First-principles data

Tl₂Ni₂Si₂O₇ (space group Ama2, #40); PBE+U; maximum spin magnetic moment on a single atom: 1.810 Bohr magnetons
Ta3W2C5 (space group C2/m), -1.5% biaxial strain in the (001) plane; PBEsol; maximum first-shell bond length around tantalum: 2.222 angstrom; strain perpendicular to the (001) plane: 1.026 %
VSeTe, two-dimensional crystal, +1.5% uniaxial strain in its plane, at right angles to a shortest lattice vector; PBE; mean density of states in a window of roughly ±0.2 eV centred on EF: 0.295 states/eV per atom; spin polarisation of the electronic states near the Fermi level: -19.98 %; maximum spin magnetic moment on a single atom: 0.872 Bohr magnetons
TiCuAl₂ (space group Pmn2₁, #31); PET-OMat-S (machine-learned potential); volume: 15 Å3/atom
Sc5AlN6 (space group Cm); LDA; CBM effective mass: 0.41 m₀
C14 ZrMn₂ (space group P6₃/mmc, #194), no spin; PBEsol; volume: 14 Å3/atom
Ru₃Co₂Ni (space group P-3m1, #164); PET-OMat-S (machine-learned potential); lowest optical phonon frequency at Γ (imaginary shown as negative): 92.95 cm^-1
Al₅InP₆ (space group P31m, #157); PBEsol; directional harmonic mean hole mass ⟨1/mh*⟩⁻¹: 0.395 m₀; Voigt–Reuss–Hill shear modulus: 41.74 GPa; Young's modulus E in the Hill approximation: 107.3 GPa; elastic stiffness c11: 144.4 GPa; elastic stiffness c12: 58.90 GPa
Cd3SeTe2 (space group P3m1), at 3 GPa; HSE06@PBE; computed band gap: 1.2 eV
rocksalt VH (space group Fm-3m, #225); MACE-MPA-0 (machine-learned potential) (remark: doubtful: the cell is unstable against strain in DFT); longitudinal wave speed cL in a polycrystal: 6.558 km/s; speed of sound (shear waves, polycrystal): 2.498 km/s; elastic-constant Debye temperature TD: 423.8 K
ordered Si₁.₅Ge₀.₅C (space group Pm, #6); PET-OMat-S (machine-learned potential); K0: 138 GPa
SnWO₅ (space group Pm, #6), -0.8% biaxial strain in the (001) plane; r2SCAN; strain energy per atom: 1.467 meV atom⁻¹; average in-plane stress (tensile positive): -2.229 GPa
wurtzite MgO, on the lattice of ZnO; LDA; computed Eg^dir: 3.517 eV [experiment: unstrained MgO (Fm-3m): band gap 7.6 eV]
HgBa2CoO4 (space group P4/mmm); PBEsol; mean density of states in a window of roughly ±0.2 eV centred on EF: 0.358 states/eV per atom; spin polarisation of the electronic states near the Fermi level: -49.91 %; maximum spin magnetic moment on a single atom: 1.627 Bohr magnetons
HfMo3N4 (space group P-3m1), -4.5% biaxial strain in the (0001) plane, other dimensions held; r2SCAN; mean density of states in a window of roughly ±0.2 eV centred on EF: 0.313 states/eV per atom; strain energy per atom: 106.5 meV atom⁻¹; average in-plane stress (tensile positive): -40.78 GPa
Ge2SSe (space group R-3m); PET-MAD-S 1.6 (machine-learned potential) (remark: without LO-TO splitting); highest Γ-point phonon frequency: 186 cm^-1
Na3MnCPO7 (space group P21/m), +2% uniaxial strain along [001]; PBEsol; maximum first-shell bond length around phosphorus: 1.561 angstrom; avg. transverse strain εT: -0.708 %
CuInO₂ (space group P6₃/mmc, #194); GW (G₀W₀@PBE); computed band gap: 1.7 eV
BN, two-dimensional crystal, +1.6% biaxial strain in its plane; r2SCAN; lowest optical phonon frequency at Γ (imaginary shown as negative): 832.1 cm^-1
Bi₂Sb₂S₃Se₃ (space group R3m, #160); PET-OMat-S+D3(BJ) (machine-learned potential); volume: 26 Å3/atom
CdSe (space group P3221); PBE+D3(BJ); K0: 22 GPa [experiment: CdSe (P63mc): bulk modulus 53 GPa]
InScAl₂N₄ (space group P-42m, #111), on the lattice of InGaAl2N4; PBE; average nearest-neighbor distance ⟨dNN⟩: 1.947 angstrom; average distance from the Sc site to its 4 nearest neighbors: 2.058 angstrom
AgCu₂Au (space group P3m1, #156); revPBE; volume: 16 Å3/atom
Si₃C₅ (space group P-43m, #215), -2.25% biaxial strain in the (001) plane; PBE+D3; strain energy per atom: 15.94 meV atom⁻¹; average in-plane stress (tensile positive): -12.80 GPa
θ-TaN; PBE; lowest optical phonon frequency at Γ (imaginary shown as negative): 509.5 cm^-1
La₆AgIn (space group P-6m2, #187); PBEsol (remark: doubtful); mean density of states in a window of roughly ±0.2 eV centred on EF: 1.223 states/eV per atom
Be₂Gd₅Ru₃ (space group I2₁3, #199); PBE+U; maximum spin magnetic moment on a single atom: 6.960 Bohr magnetons
NaO (space group P42/mmc); PBEsol; volume: 16 Å3/atom [experiment: NaO (P-62m): volume 12.48 Å³/atom (diffraction)]
Ni₂CuInSb (space group P3m1, #156); r2SCAN; mean density of states in a window of roughly ±0.2 eV centred on EF: 0.337 states/eV per atom
Ta₃Nb₂VN₆ (space group P-6, #174), -1% uniaxial strain along [0001]; PBE; avg. transverse strain εT: 0.191 %
Sc₂Sb₂Se₃Te₃ (space group Cm, #8); r²SCAN+rVV10 (remark: doubtful: it includes the strain energy of another functional's geometry); heat of formation: -0.9 eV per atom
Mg₆CdZnO₈ (space group P2/m, #10), +0.5% biaxial strain in the (010) plane; GLLB-SC; computed Eg^dir: 5.013 eV